r2SCAN meta-GGA run on cubic PdF2 [Pa-3, no. 205] finished: bulk-to-shear modulus ratio = 3.34, longitudinal sound velocity = 5.09 km/s, sound velocity v_T (shear mode) = 2.35 km/s, mean sound speed = 2.65 km/s, T_Debye = 339 K, κ_min = 1.0 W/m-K
r2SCAN meta-GGA run on AgCrSnS3 [Cmcm] finished: bulk-to-shear modulus ratio = 2.27, longitudinal sound velocity = 4.30 km/s, sound velocity v_T (shear mode) = 2.26 km/s, mean sound speed = 2.53 km/s, T_Debye = 273 K, κ_min = 0.64 W/m-K
r²SCAN+rVV10 run on orthorhombic HgSe [Pnma, no. 62] finished: bulk-to-shear modulus ratio = 3.33, longitudinal sound velocity = 2.04 km/s, sound velocity v_T (shear mode) = 0.95 km/s, mean sound speed = 1.07 km/s, T_Debye = 105 K, κ_min = 0.24 W/m-K; vs experimental value: HgSe (F-43m): Debye temperature = 151 K (from elastic constants, 10 MHz pulse-echo elastic constants)
r²SCAN+U run on orthorhombic NiTeO3 [Pnma, no. 62] finished: bulk-to-shear modulus ratio = 1.72, longitudinal sound velocity = 5.53 km/s, sound velocity v_T (shear mode) = 3.16 km/s, mean sound speed = 3.51 km/s, T_Debye = 460 K, κ_min = 1.3 W/m-K
r2SCAN meta-GGA run on tetragonal Al2ZnPtLa [P4/nmm, no. 129] (remark: metallic, and in good metals electrons carry most of the heat) finished: bulk-to-shear modulus ratio = 2.57, longitudinal sound velocity = 4.42 km/s, sound velocity v_T (shear mode) = 2.24 km/s, mean sound speed = 2.51 km/s, T_Debye = 276 K, κ_min = 0.67 W/m-K
r2SCAN meta-GGA run on monoclinic AlFeLa2 [Cm, no. 8] (remark: metallic, and in good metals electrons carry most of the heat) finished: bulk-to-shear modulus ratio = 2.87, longitudinal sound velocity = 2.80 km/s, sound velocity v_T (shear mode) = 1.37 km/s, mean sound speed = 1.54 km/s, T_Debye = 151 K, κ_min = 0.33 W/m-K
r2SCAN meta-GGA run on monoclinic Ti2CuSe4 [C2/m, no. 12] (remark: metallic, and in good metals electrons carry most of the heat) finished: bulk-to-shear modulus ratio = 1.93, longitudinal sound velocity = 4.41 km/s, sound velocity v_T (shear mode) = 2.44 km/s, mean sound speed = 2.72 km/s, T_Debye = 301 K, κ_min = 0.71 W/m-K
r2SCAN meta-GGA run on tetragonal Al6PdLa [P4/mmm, no. 123] (remark: metallic, and in good metals electrons carry most of the heat) finished: bulk-to-shear modulus ratio = 1.71, longitudinal sound velocity = 6.09 km/s, sound velocity v_T (shear mode) = 3.49 km/s, mean sound speed = 3.88 km/s, T_Debye = 429 K, κ_min = 1.0 W/m-K
r2SCAN meta-GGA run on tetragonal NbTi2Zr [P4/mmm, no. 123] (remark: metallic, and in good metals electrons carry most of the heat) finished: bulk-to-shear modulus ratio = 3.46, longitudinal sound velocity = 4.97 km/s, sound velocity v_T (shear mode) = 2.27 km/s, mean sound speed = 2.56 km/s, T_Debye = 284 K, κ_min = 0.74 W/m-K
r2SCAN meta-GGA run on orthorhombic Ga4Pt2YCa [Amm2, no. 38] (remark: metallic, and in good metals electrons carry most of the heat) finished: bulk-to-shear modulus ratio = 2.09, longitudinal sound velocity = 4.22 km/s, sound velocity v_T (shear mode) = 2.28 km/s, mean sound speed = 2.54 km/s, T_Debye = 286 K, κ_min = 0.70 W/m-K
r2SCAN meta-GGA run on Yb2InGe2 [P4/mbm] (remark: metallic, and in good metals electrons carry most of the heat) finished: bulk-to-shear modulus ratio = 1.50, longitudinal sound velocity = 3.63 km/s, sound velocity v_T (shear mode) = 2.16 km/s, mean sound speed = 2.39 km/s, T_Debye = 251 K, κ_min = 0.55 W/m-K
r2SCAN meta-GGA run on orthorhombic In5Hf3 [Cmmm, no. 65] (remark: metallic, and in good metals electrons carry most of the heat) finished: bulk-to-shear modulus ratio = 1.93, longitudinal sound velocity = 3.89 km/s, sound velocity v_T (shear mode) = 2.15 km/s, mean sound speed = 2.40 km/s, T_Debye = 256 K, κ_min = 0.59 W/m-K
r2SCAN meta-GGA run on Y2FeCu [Amm2] (remark: metallic, and in good metals electrons carry most of the heat) finished: bulk-to-shear modulus ratio = 2.29, longitudinal sound velocity = 4.30 km/s, sound velocity v_T (shear mode) = 2.26 km/s, mean sound speed = 2.53 km/s, T_Debye = 269 K, κ_min = 0.63 W/m-K
r²SCAN+rVV10 run on triclinic C8H8HoNO9 [P-1, no. 2] finished: bulk-to-shear modulus ratio = 2.99, longitudinal sound velocity = 4.38 km/s, sound velocity v_T (shear mode) = 2.11 km/s, mean sound speed = 2.37 km/s, T_Debye = 328 K, κ_min = 1.0 W/m-K
r2SCAN meta-GGA run on rhombohedral RhBiSr3O6 [R-3c, no. 167] finished: bulk-to-shear modulus ratio = 2.00, longitudinal sound velocity = 5.23 km/s, sound velocity v_T (shear mode) = 2.87 km/s, mean sound speed = 3.19 km/s, T_Debye = 389 K, κ_min = 1.0 W/m-K
r2SCAN meta-GGA run on Y2CSb [P63/mmc] (remark: metallic, and in good metals electrons carry most of the heat) finished: bulk-to-shear modulus ratio = 1.93, longitudinal sound velocity = 5.11 km/s, sound velocity v_T (shear mode) = 2.83 km/s, mean sound speed = 3.15 km/s, T_Debye = 334 K, κ_min = 0.76 W/m-K
r²SCAN+rVV10 run on triclinic C22H28Ag2N4O10S2 [P-1, no. 2] finished: bulk-to-shear modulus ratio = 3.02, longitudinal sound velocity = 4.08 km/s, sound velocity v_T (shear mode) = 1.95 km/s, mean sound speed = 2.20 km/s, T_Debye = 307 K, κ_min = 0.98 W/m-K
r²SCAN+rVV10 run on Ba6AsP2 [C2/m] (remark: metallic, and in good metals electrons carry most of the heat) finished: bulk-to-shear modulus ratio = 1.91, longitudinal sound velocity = 2.53 km/s, sound velocity v_T (shear mode) = 1.40 km/s, mean sound speed = 1.56 km/s, T_Debye = 127 K, κ_min = 0.22 W/m-K
r²SCAN+U run on CaTi3O(PO4)3 [P21/m] finished: bulk-to-shear modulus ratio = 2.43, longitudinal sound velocity = 6.52 km/s, sound velocity v_T (shear mode) = 3.36 km/s, mean sound speed = 3.76 km/s, T_Debye = 484 K, κ_min = 1.4 W/m-K
r2SCAN meta-GGA run on β-V3S (remark: metallic, and in good metals electrons carry most of the heat) finished: bulk-to-shear modulus ratio = 2.13, longitudinal sound velocity = 7.52 km/s, sound velocity v_T (shear mode) = 4.05 km/s, mean sound speed = 4.52 km/s, T_Debye = 581 K, κ_min = 1.6 W/m-K
r2SCAN meta-GGA run on CrMnIrSi [F-43m] (remark: metallic, and in good metals electrons carry most of the heat) finished: bulk-to-shear modulus ratio = 2.06, longitudinal sound velocity = 5.58 km/s, sound velocity v_T (shear mode) = 3.03 km/s, mean sound speed = 3.38 km/s, T_Debye = 430 K, κ_min = 1.2 W/m-K
r2SCAN meta-GGA run on LuMo6Se8 [R-3] (remark: metallic, and in good metals electrons carry most of the heat) finished: bulk-to-shear modulus ratio = 2.18, longitudinal sound velocity = 4.19 km/s, sound velocity v_T (shear mode) = 2.23 km/s, mean sound speed = 2.49 km/s, T_Debye = 272 K, κ_min = 0.65 W/m-K
r2SCAN meta-GGA run on tetragonal AuAg2Y2 [I4/mmm, no. 139] (remark: metallic, and in good metals electrons carry most of the heat) finished: bulk-to-shear modulus ratio = 2.84, longitudinal sound velocity = 3.80 km/s, sound velocity v_T (shear mode) = 1.86 km/s, mean sound speed = 2.09 km/s, T_Debye = 222 K, κ_min = 0.53 W/m-K
r2SCAN meta-GGA run on monoclinic TiZr2Pb3O9 [Cm, no. 8] finished: bulk-to-shear modulus ratio = 2.58, longitudinal sound velocity = 4.87 km/s, sound velocity v_T (shear mode) = 2.46 km/s, mean sound speed = 2.76 km/s, T_Debye = 341 K, κ_min = 0.94 W/m-K